First-principles data

Compound, Symmetry, Case, Method, Remark, Result, observed
RbK3Cl4, #65, -, SCAN+rVV10, -, computed E_gap 5.6 eV, -
Na3ClBr2, #164, at 0.5 GPa, DFT (PBEsol), without LO-TO splitting, highest-frequency Γ mode without LO–TO splitting 218 cm-1, -
ZnCs4As2, #166, -, DFT (r2SCAN), -, cell volume per atom 46 Å³/atom, -
BN (boron nitride), #42, -, rVV10, without LO-TO splitting, highest-frequency Γ mode without LO–TO splitting 1323 cm-1, "BN (hexagonal, AA' stacking, P63/mmc): highest zone-centre phonon 1366 cm⁻¹ (Raman spectroscopy)"
MoMg3P4, #31, -1% uniaxial strain along [100], hybrid DFT (HSE06), without LO-TO splitting, highest-frequency Γ mode without LO–TO splitting 437 cm-1, -
InAg2BS4, #82, +3% biaxial strain in the (001) plane, sX-LDA, -, computed E_gap 2.0 eV, -
B3GaAlSb5, #160, -, AM05, doubtful: it includes the strain energy of another functional's geometry, formation energy from the elements 0.4 eV per atom, -
AlAgAu2, #123, on the lattice of Au2AgZn, DFT (PBEsol), -, bulk resistivity at room temperature 6 μΩ·cm, -
Mg2RuIn3, R-3m, -, DFT (r2SCAN), -, ρ 6.519 g/cm3; average nearest-neighbor distance 2.868 Å; lattice parameter along the a axis 5.799 Å; c 12.97 Å; In–neighbour distance averaged over the 12 closest atoms 3.060 Å, -
Al2InP2As, #44, -, DFT (r2SCAN), -, formation energy from the elements -0.6 eV per atom, -
Rb2SCl4IBr, #107, -, DFT (LDA), doubtful: it relaxed to a cell whose proportions differ from the given one's by over 8%, formation energy from the elements -1.4 eV per atom, -
NbZnPt2, P4/mmm, -, r²SCAN+SOC, -, average DOS within approximately ±0.4 eV of the Fermi level 0.788 states/eV per atom; formation energy referenced to the P4/mmm phases of NbPt and ZnPt 250.7 meV per atom, -
Pt3Mo5, #65, -, HSE03, -, average DOS within approximately ±0.2 eV of the Fermi level 0.586 states/eV per atom, -
NaAuSrSe2, P2/c, -, DFT (r2SCAN), -, hole eff. mass (directional harmonic avg.) 0.672 m₀, -
InNi2Y, #194, -, OFR2, -, cell volume per atom 17 Å³/atom, -
SnIr2MnSc2, #164, -, hybrid DFT (HSE06), -, compression modulus 143 GPa, -
Cs6OTeS, P3m1, -, MACE-MPA-0 (machine-learned potential), doubtful: the cell and its end members may not have kept one structure, formation energy referenced to the P-3m1 phases of Cs6OTe2 and Cs6OS2 16.41 meV per atom, -
ZrMoHfCN2, #63, -, PET-OMat-S (machine-learned potential), -, compression modulus 254 GPa, -
YInO2S, P4mm, -, DFT (PBEsol), -, G_H 38.03 GPa; E_Hill 100.8 GPa; elastic modulus C11 167.2 GPa; elastic modulus C12 77.00 GPa; elastic modulus C13 53.18 GPa, -
PbZnCo2, #71, -, PBEsol+DMFT, -, max. long-lived d moment (PM state) 0.346 μ_B; instantaneous d-shell moment (maximum over sites) 1.388 μ_B; QP mass enhancement 1.766, -
AlIn4P5, #44, -, DFT (PBEsol), -, average electron effective mass 0.08 m₀, -
Rb2HOBr, #11, -, SevenNet-0 (machine-learned potential), -, cell volume per atom 28 Å³/atom, -
MgSiAs2 (magnesium silicon arsenide), #33, -, hybrid DFT (HSE06), -, formation energy from the elements -0.4 eV per atom, -
NaAlI4 (sodium tetraiodoaluminate), #82, -, DFT (PBEsol), -, elastic modulus C11 5.22 GPa; elastic modulus C12 3.53 GPa; elastic modulus C13 4.73 GPa; elastic modulus C33 5.52 GPa; elastic modulus C44 0.92 GPa, -
Nb3ZrCN3, #38, -, PET-OMAD-S (machine-learned potential), -, cell volume per atom 11 Å³/atom, -
Co3Al, Fm-3m, -, r²SCAN+rVV10, -, cell volume per atom 11 Å³/atom, -
CuTi2Ge, #123, "+1% biaxial strain in the (001) plane, other dimensions held", PET-OMat-S (machine-learned potential), -, min. optical phonon freq. at Γ (imag. as negative) 113.3 cm-1, -
Zn2PbSeS3, Cm, -, DFT (r2SCAN), -, formation energy from the elements -0.6 eV per atom, -
In2O3 (indium oxide), #60, -1.5% biaxial strain in the (010) plane, PET-OMat-S (machine-learned potential), -, cell volume per atom 13 Å³/atom, unstrained In2O3 (R-3c): volume 12.61 Å³/atom (diffraction)
stannite Cu2HgSnSe4, I-42m, +0.5% uniaxial strain along [110], DFT (r2SCAN), -, cell volume per atom 25 Å³/atom, unstrained Cu2HgSnSe4 (I-42m): volume 24.25 Å³/atom (diffraction)
PbB2ZrS5O, #1, -, DFT (PBEsol), -, G_H 18.62 GPa; E_Hill 48.75 GPa; largest normal-mode wavenumber at the simulation cell's Brillouin-zone center 1213 cm-1; formation energy referenced to the R-3 phases of PbB2ZrO6 and PbB2ZrS6 -0.428 meV per atom; VRH Poisson's ratio 0.309; longitudinal wave velocity of the polycrystalline aggregate 4.022 km/s, -
AuK5Br4, #12, on the lattice of K5AuCl4, DFT (r2SCAN), -, average nearest-neighbor distance 3.179 Å; average Br-site bond length (6 nearest neighbors) 3.180 Å, -